First-principles data

HSE06@PBE predicts that monoclinic ordered Ga0.75Al0.25N [Pm, #6] ((001) biaxial strain, ε = -1%) has a calculated lowest direct band-gap energy E_dir of 3.835 eV. In experiments on Ga0.75Al0.25N (alloy, P63mc), the band gap is 3.95 eV (film, 106 nm, 300 K, spectroscopic ellipsometry).
LDA gives Au2CoSn [Fm-3m] an E_form of 0.2 eV/atom.